DFT results

Task: estimate the r2SCAN+rVV10 result for rock salt Al0.67Sc0.33N with Ca on 8.33% of the cation sites and Si on 8.33% of the cation sites (stress-free, one quasi-random Al24Sc16Si4Ca4N48 cell) (remark: not checked against measurements).
Answer: lattice constant a 4.283 Å

Q: What does HSE give for polar orthorhombic (Pca21) Hf0.5Zr0.5O2 with Ca on 3.12% of the cation sites, compensating vacancies on 1.56% of the O sites and uncompensated vacancies on 1.56% of the O sites (stress-free, one quasi-random Zr16Hf15CaO62 cell) (remark: not checked against measurements)?
A: The lattice constant a is 5.241 Å, the cell length b is 5.054 Å and the cell length c is 5.090 Å.

Experiment gives ZrO2 (P21/c) a = 5.147, b = 5.205, c = 5.319 Å (powder XRD, on the paper's own axes).
Task: estimate the GGA-PBEsol result for ZrO2 (space group P21/c) (baddeleyite structure, axes a < b < c, β = 99°).
Answer: a 5.130 Å, unit cell dimension b 5.212 Å, cell length c 5.297 Å and interaxial angle β 99.61 degrees

Q: What does DFT-LDA give for In+Y co-substituted AlN in the zinc blende structure (cation site fractions: In 12.5%, Y 12.5%) (fully relaxed, single Al$_{36}$In$_6$Y$_6$N$_{48}$ SQS) (remark: not checked against measurements)?
A: The lattice constant a is 4.517 Å.

Task: estimate the r2SCAN+rVV10 result for Zr-site co-substituted BaZrO$_3$ perovskite (1 Y + 1 Nb, 8-f.u. cell) (lowest-energy config. found, stress = 0, SG P4/m, pseudocubic a ≤ b ≤ c) (remark: not checked against measurements).
Answer: a 4.192 Å, unit-cell dimension b 4.192 Å, unit-cell dimension c 4.212 Å, volume per f.u. 74.02 Å³ and mean bridging-anion bond angle between neighbouring octahedra 173.5 degrees

Q: What does GGA-PBEsol give for zinc blende AlN with Sr on 4.17% of the cation sites and Si on 4.17% of the cation sites (stress-free, one quasi-random Al44Sr2Si2N48 cell) (remark: not checked against measurements)?
A: The lattice constant a is 4.413 Å.

Q: What does DFT-LDA give for AlN in the flat-layer P6_3/mmc-type hexagonal structure (planarity imposed), with Li on 12.5% and Hf on 25% of cation sites (fully relaxed, single Al$_{30}$Hf$_{12}$Li$_6$N$_{48}$ SQS) (remark: not checked against measurements)?
A: The lattice constant a is 3.425 Å and the cell length c is 4.226 Å.

Q: What does DFT-LDA give for SrZrO$_3$ perovskite with 2 Ga on Zr sites and 1 oxygen vacancy per 8 f.u. (lowest-energy arrangement found, fully relaxed cell, space group Amm2, pseudocubic a ≤ b ≤ c) (remark: not checked against measurements; its symmetry isn't settled)?
A: The a is 4.001 Å, the unit-cell dimension b is 4.001 Å, the unit-cell dimension c is 4.011 Å, the volume per f.u. is 64.20 Å³, the mean bridging-anion bond angle between neighbouring octahedra is 158.2 degrees and the maximum deviation of the cell angles from 90° is 0.1 degrees.

Task: estimate the DFT-LDA result for rutile TiO2 with 2 Al for Ti and 1 O vacancy in 8 formula units (lowest arrangement found, (101) film strained 50% of the way to the lattice of RuO2, space group P1, the ideal rutile cell's axes) (remark: not checked against measurements; the film keeps a shear from its dopants' order).
Answer: a 4.520 Å, unit-cell dimension b 4.468 Å and unit-cell dimension c 2.931 Å

Q: What does r2SCAN+rVV10 give for rock salt Al0.67Sc0.33N with Si on 8.33% of the cation sites and C on 8.33% of the anion sites (stress-free, one quasi-random Al28Sc16Si4C4N44 cell) (remark: not checked against measurements)?
A: The lattice constant a is 4.232 Å.

Q: What does GGA-PBEsol give for the polar Pca2₁ phase of HfO$_2$ with 6.25 cat.% Sc and 6.25 cat.% V (fully relaxed, single Hf$_{28}$Sc$_2$V$_2$O$_{64}$ SQS) (remark: not checked against measurements)?
A: The lattice constant a is 5.244 Å, the cell length b is 4.992 Å and the cell length c is 5.037 Å.

Q: What does r2SCAN+rVV10 give for zinc blende AlN doped with 4.17% Sb on the cation sites (fully relaxed, single Al$_{46}$Sb$_2$N$_{48}$ SQS) (remark: not checked against measurements)?
A: The lattice constant a is 4.394 Å.

Q: What does r²SCAN give for B1-phase ZnO with Na occupying 4.17% and B occupying 4.17% of cation sites (fully relaxed, single Zn$_{44}$Na$_2$B$_2$O$_{48}$ SQS) (remark: not checked against measurements)?
A: The lattice constant a is 4.284 Å.

Task: estimate the GGA-PBEsol result for SrZrO$_3$ perovskite with 2 Y on Zr sites and 1 oxygen vacancy per 8 f.u. (most stable configuration found, stress-free, Pm symmetry, pseudocubic setting (a ≤ b ≤ c)) (remark: not checked against measurements).
Answer: a 4.102 Å, unit-cell dimension b 4.128 Å, unit-cell dimension c 4.137 Å, volume per f.u. 70.05 Å³, mean bridging-anion bond angle between neighbouring octahedra 153.2 degrees and maximum deviation of the cell angles from 90° 0.7 degrees

Q: What does DFT-LDA give for zb-Al$_{0.75}$Sc$_{0.25}$N with 4.17% P on the anion sublattice (fully relaxed, single Al$_{36}$Sc$_{12}$P$_2$N$_{46}$ SQS) (remark: not checked against measurements)?
A: The lattice constant a is 4.499 Å.

Q: What does DFT-LDA give for a (110) superlattice of perovskite SrTiO3 and SrHfO3 (1 and 3 cation planes in turn, stress-free, space group P21, pseudocubic axes a ≤ b) (remark: not checked against measurements)?
A: The a is 3.990 Å, the unit-cell dimension b is 3.990 Å, the unit-cell dimension c is 4.017 Å, the volume per f.u. is 63.93 Å³, the mean bridging-anion bond angle between neighbouring octahedra is 158.0 degrees and the maximum deviation of the cell angles from 90° is 0.2 degrees.

Task: estimate the GGA-PBEsol result for rock salt AlN with P on 4.17% of the anion sites (fully relaxed Al$_{48}$P$_2$N$_{46}$ supercell) (remark: not checked against measurements).
Answer: lattice constant a 4.098 Å

Q: What does GGA-PBEsol give for AlN in the flat-layer P6_3/mmc-type hexagonal structure (planarity imposed), with Zn on 16.7% and Ti on 16.7% of cation sites (-1% biaxial strain relative to the wurtzite phase's (0001) plane, one Al$_{32}$Zn$_8$Ti$_8$N$_{48}$ SQS cell) (remark: not checked against measurements)?
A: The lattice constant a is 3.136 Å and the cell length c is 4.563 Å.

Q: What does DFT-LDA give for the polar Pca2₁ phase of ZrO$_2$ with 6.25 cat.% Ge and 6.25 cat.% Ce (fully relaxed, single Zr$_{28}$Ge$_2$Ce$_2$O$_{64}$ SQS) (remark: not checked against measurements)?
A: The lattice constant a is 5.235 Å, the cell length b is 5.034 Å and the cell length c is 5.046 Å.

Task: estimate the GGA-PBEsol result for CaTiO$_3$ perovskite with 2 Er on Ti sites and 1 oxygen vacancy per 8 f.u. (most stable configuration found, fully relaxed, P1 symmetry, pseudocubic a ≤ b ≤ c) (remark: not checked against measurements).
Answer: a 3.851 Å, unit-cell dimension b 3.862 Å, unit-cell dimension c 3.989 Å, volume per f.u. 59.33 Å³, mean bridging-anion bond angle between neighbouring octahedra 147.9 degrees and maximum deviation of the cell angles from 90° 0.4 degrees

Q: What does DFT-LDA give for anion-substituted WZ GaN ([As] = 4.17% of anions) (fully relaxed Ga$_{48}$N$_{46}$As$_2$ supercell) (remark: not checked against measurements)?
A: The lattice constant a is 3.185 Å and the cell length c is 5.191 Å.

Q: What does r²SCAN give for layered hexagonal (held flat) AlN with Y on 25% of the cation sites, with the dopants confined to every second basal plane (stress-free, Al36Y12N48 cell) (remark: not checked against measurements)?
A: The lattice constant a is 3.581 Å and the cell length c is 4.268 Å.

Measurements on CoGe (C2/m) find a = 11.65, b = 3.807, c = 4.945 Å (on the paper's own axes).
Q: What does RPBE give for monoclinic cobalt monogermanide?
A: The a is 11.8222 Å, the unit cell dimension b is 3.7894 Å and the cell length c is 4.9626 Å.

Q: What does GGA-PBEsol give for zinc blende Zn$_{0.67}$Mg$_{0.33}$O doped with 4.17% Be on the cation sites (fully relaxed, single Zn$_{30}$Mg$_{16}$Be$_2$O$_{48}$ SQS) (remark: not checked against measurements)?
A: The lattice constant a is 4.520 Å.

Task: estimate the r2SCAN+rVV10 result for Al$_{0.75}$Sc$_{0.25}$N in the flat-layer P6_3/mmc-type hexagonal structure (planarity imposed), with Zn on 4.17% and Zr on 4.17% of cation sites (fully relaxed, single Al$_{32}$Sc$_{12}$Zr$_2$Zn$_2$N$_{48}$ SQS) (remark: not checked against measurements).
Answer: lattice constant a 3.420 Å and cell length c 4.301 Å

Task: estimate the DFT-LDA result for wurtzite Zn$_{0.67}$Mg$_{0.33}$O with gallium substituted on 4.17% of cation sites and a compensating cation-vacancy concentration of 2.08% of cation sites (fully relaxed, single Zn$_{29}$Mg$_{16}$Ga$_2$O$_{48}$ SQS) (remark: not checked against measurements).
Answer: lattice constant a 3.207 Å and cell length c 5.107 Å

Q: What does r2SCAN+rVV10 give for layered hexagonal (held flat) GaN with Zn on 16.7% of the cation sites and Ti on 16.7% of the cation sites (clamped to the wurtzite phase's (0001) plane at 0% biaxial strain, one quasi-random Ga32Zn8Ti8N48 cell) (remark: not checked against measurements)?
A: The lattice constant a is 3.209 Å and the cell length c is 4.910 Å.

Q: What does GGA-PBEsol give for yttrium-doped Al$_{0.67}$Sc$_{0.33}$N, hexagonal BN-like polymorph with planarity enforced, 16.7% cation-site doping (-1% biaxial strain relative to the wurtzite phase's (0001) plane, one Al$_{24}$Sc$_{16}$Y$_8$N$_{48}$ SQS cell) (remark: not checked against measurements)?
A: The lattice constant a is 3.379 Å and the cell length c is 4.612 Å.

Task: estimate the r2SCAN+rVV10 result for B1-phase AlN with Be occupying 16.7% and Ti occupying 16.7% of cation sites (fully relaxed, single Al$_{32}$Be$_8$Ti$_8$N$_{48}$ SQS) (remark: not checked against measurements).
Answer: lattice constant a 4.059 Å

Q: What does GGA-PBEsol give for a (001)-oriented rock-salt MgO/BeO superlattice (2 and 1 cation planes in turn, stress-free, space group Cm, pseudocubic axes a ≤ b) (remark: not checked against measurements; the rock-salt cell is probably only metastable; functionals give different forms of the rock-salt cell)?
A: The a is 4.088 Å, the unit-cell dimension b is 4.088 Å, the unit-cell dimension c is 4.416 Å, the volume per f.u. is 18.43 Å³ and the maximum deviation of the cell angles from 90° is 1.6 degrees.

Task: estimate the r2SCAN+rVV10 result for Al$_{0.67}$Sc$_{0.33}$N in the zinc blende structure with zinc occupying 8.33% of the cation sites and oxygen 8.33% of the anion sites (fully relaxed, single Al$_{28}$Sc$_{16}$Zn$_4$N$_{44}$O$_4$ SQS) (remark: not checked against measurements).
Answer: lattice constant a 4.544 Å

Q: What does GGA-PBEsol give for Mg+Ge co-substituted GaN in the zinc blende structure (cation site fractions: Mg 8.33%, Ge 8.33%) (fully relaxed, single Ga$_{40}$Mg$_4$Ge$_4$N$_{48}$ SQS) (remark: not checked against measurements)?
A: The lattice constant a is 4.509 Å.